crystal, space group, system, lab value, theory, result
NaF2(BF4), P-1, -, -, r2SCAN, volume 13.1 Å³/atom
Fe3Ir3Ga2, P4/mmm, -, -, r2SCAN, volume 13.2 Å³/atom
KNiO2, C2/m, -, -, PBEsol+DMFT at 600 K, magnetic ions' share of the states at the poorer edge of that gap 55 %
caesium metaphosphate, Pca21, -, "CsPO3 (P21/c): formation enthalpy = -1241 kJ/mol, or -2.573 eV/atom (298.15 K, National Bureau of Standards evaluation)", r²SCAN+rVV10, formation energy -2.48 eV/atom
LaCoAlCmO6, R3, -, -, r2SCAN, formation energy -3.01 eV/atom
L12 Ni3Pd, -, -, -, r2SCAN, density 9.99 g/cm³; energy above competing phases 43 meV/atom; cohesive energy 4.48 eV/atom; states at Fermi level 1.24 per eV per atom
Mn5NbO12, C2/m, -, -, r2SCAN, formation energy -2.18 eV/atom
Ti2CSe, P63/mmc, -, -, r2SCAN, volume 13.4 Å³/atom
La2NiMoO6, P21/c, -, -, r2SCAN, formation energy -2.75 eV/atom
TlAgV2O6, C2/c, -, -, HSE06, calculated band gap 3.57 eV
cesium strontium iodide, Cmcm, -, -, HSE06, calculated least direct gap 4.89 eV
MnRuO3, R-3, -, -, r²SCAN+U, largest atomic moment 3.93 μB; magnetisation 0.64 T; size of the spin polarisation at Fermi level 100 %; lead of parallel spins over the best other order 40.2 meV per magnetic atom
Mn4AsCl5, C2/m, -, -, r²SCAN+U+rVV10, volume 21.7 Å³/atom
low-cristobalite AlPO4, C2221, -, -, diffusion Monte Carlo on cohesion (with LDA's fixed nodes), cohesive energy by diffusion Monte Carlo 5.92 eV per atom
LiCaNiF6, C2/c, element: Li, -, r2SCAN, energy above rivals once emptied of Li 7 meV per atom
CsNaS, P4/nmm, -, -, HSEsol, formation energy -1.20 eV/atom
Li2Mn2OSe2, I4/mmm, -, -, r²SCAN+rVV10, spin polarisation of a current along its best direction 0.0 %; largest altermagnetic splitting 0.00 eV; mean altermagnetic splitting 0.000 eV; lead of the best altermagnetic order over the best other -0.3 meV per magnetic atom
ordered Ga0.5Al0.5As, R3m, -, -, r2SCAN, volume 22.8 Å³/atom
NiB2O4, C2/c, -, -, r2SCAN, volume 7.6 Å³/atom
cupric chromate, Cmcm, -, -, r2SCAN, largest atomic moment 0.67 μB; magnetisation 0.00 T; lead of parallel spins over the best other order -5 meV per magnetic atom
antimonic oxide, C2/c, -, Sb2O5 (phase not stated): band gap = 3.0 eV (anodic passive film on the metal), r2SCAN, calculated band gap 2.14 eV
Na2CuP, Cmcm, -, -, r2SCAN, magnetic moment 0.00 μB/atom
potassium hexafluoroarsenate(V), R-3, -, -, GW (G0W0 from r²SCAN), calculated band gap 11.19 eV
YRuCdH6, F-43m, -, -, r2SCAN, formation energy -0.32 eV/atom